{"compound": "copper iron sulfide", "space_group": "P2₁/c", "method": "r2SCAN", "volume [Å³ per atom]": 18.5, "measured": "CuFeS2 (I-42d): volume = 18.22 Å³/atom (diffraction)"}
{"compound": "Li₃La₃Bi₄", "space_group": "I4̄3d", "method": "r2SCAN+rVV10", "magnetic moment [μB per atom]": 0.00}
{"compound": "BaYb₂NiO₅", "space_group": "Immm", "method": "r2SCAN+U", "formation energy [eV per atom]": -2.89}
{"compound": "RaCaGe", "space_group": "Pnma", "method": "r2SCAN", "magnetic moment [μB per atom]": 0.00}
{"compound": "Mg3TeS2", "space_group": "Cc", "method": "r2SCAN+rVV10", "formation energy [eV per atom]": -1.41}
{"compound": "GaBS3", "space_group": "Cc", "method": "r2SCANh", "volume [Å³ per atom]": 17.5}
{"compound": "stannite CuZn₂GaSe₄", "method": "HSE06", "theoretical band gap [eV]": 1.80}
{"compound": "CsBeF₃", "space_group": "Pnma", "method": "PBE", "formation energy [eV per atom]": -3.14}
{"compound": "La2Cu11Ga6", "space_group": "R-3m", "method": "PBE", "formation energy [eV per atom]": -0.25}
{"compound": "K₂MnO₂", "space_group": "Immm", "method": "HSE06", "formation energy [eV per atom]": -1.37}
{"compound": "Ni₂(PO₄)F", "space_group": "C2/m", "method": "a test of r2SCAN+U's magnetic order (no splitting calculated)", "mean altermagnetic splitting in HSE06 [eV]": 0.000}
{"compound": "NbP2", "space_group": "C2/m", "method": "the RPA on formation and cohesion (on PBEsol's orbitals)", "formation energy by the RPA [eV per atom]": -0.77}
{"compound": "Na3SbSe4", "space_group": "P-43m", "method": "r2SCAN+rVV10", "bulk modulus [GPa]": 22, "shear modulus [GPa]": 5, "Young's modulus [GPa]": 13}
{"compound": "K2LiBO3", "space_group": "C2", "method": "HSE06", "formation energy [eV per atom]": -2.10}
{"compound": "RbBiGeS₄", "space_group": "P2₁/c", "method": "r2SCAN+rVV10", "theoretical least direct gap [eV]": 2.20}
{"compound": "CsNb(PO4)2", "space_group": "C2/m", "method": "PBE", "volume [Å³ per atom]": 17.9, "measured": "volume = 16.70 Å³/atom (diffraction)"}